First-principles data

Crystal	Space group	Case	Method	Remark	Highest zone-center phonon frequency [cm⁻¹]	expt.
AsB	P6₃/mmc, hexagonal	ε_biax = +3% in the (0001) plane, all other strains zero	r2SCAN+rVV10	without LO-TO splitting	741	unstrained AsB (zinc blende, F-43m): highest zone-centre phonon 698 cm⁻¹ (single crystal, 294 K, Raman spectroscopy)
CuPt-ordered In₀.₅Ga₀.₅P	R3m, rhombohedral	+2% equibiaxial strain in (0001)	GGA-PBE	without LO-TO splitting	332	unstrained In0.5Ga0.5P (alloy, F-43m): highest zone-centre phonon 372 cm⁻¹ (infrared transmission)
B20 CoGe	P2₁3, cubic	under 2 GPa	r2SCAN meta-GGA	without LO-TO splitting	304	-
GaSc₅N₆ (gallium scandium nitride)	Cm, monoclinic	-	PET-MAD-S 1.6 (machine-learned potential)	without LO-TO splitting	678	-
Mg2ZrTiS6	R3	-	GGA-PBE	without LO-TO splitting	346	-
Na₃InF₆ (sodium indium fluoride)	Fm3̄m, cubic	-	DFT-LDA	without LO-TO splitting	576	-
NiAs-type NiTe	P6₃/mmc, hexagonal	-0.5% equibiaxial strain in (0001)	MACE-MPA-0 (machine-learned potential)	without LO-TO splitting	193	-
PtS2	-	sheet, on the lattice of PtSe2	PW91	without LO-TO splitting	306	-